LiHS (Pmc21, orthorhombic) was studied in GGA-PBE, where its volume per atom equals 16.0 A^3/atom. When it is measured, the volume is 15.81 Å³/atom (diffraction).

Within GFN1-xTB (tight binding), PbSi3C2Ge2 (P3m1) (at 6 GPa) is found to have a volume per atom of 16.3 A^3/atom.

Within MEAM (force field), MnFeNi2 (P4/mmm, tetragonal) (under biaxial strain of -2% in the (001) plane) is found to have a volume per atom of 11.4 A^3/atom.

Li2Ag4O3 (P-3m1, trigonal) (under 4 GPa pressure) was studied in SevenNet-0 (machine-learned potential), where its volume per atom equals 13.0 A^3/atom.

Ag2CuIn (P3m1) (at 2 GPa) was studied in PET-OMAD-S (machine-learned potential), where its volume per atom equals 16.8 A^3/atom.

Within r²SCAN, Ga2Al2SnO8 (C2/m) is found to have a volume per atom of 11.1 A^3/atom.

Ga7AlP6Sb2 (Pm, monoclinic) was studied in GGA-PBEsol, where its volume per atom equals 22.1 A^3/atom.

Within PBE+U, Na2CoVF7 (C2/m, monoclinic) is found to have a volume per atom of 13.4 A^3/atom. In experiments on Na2CoVF7 (C2/c), the volume is 12.95 Å³/atom (diffraction).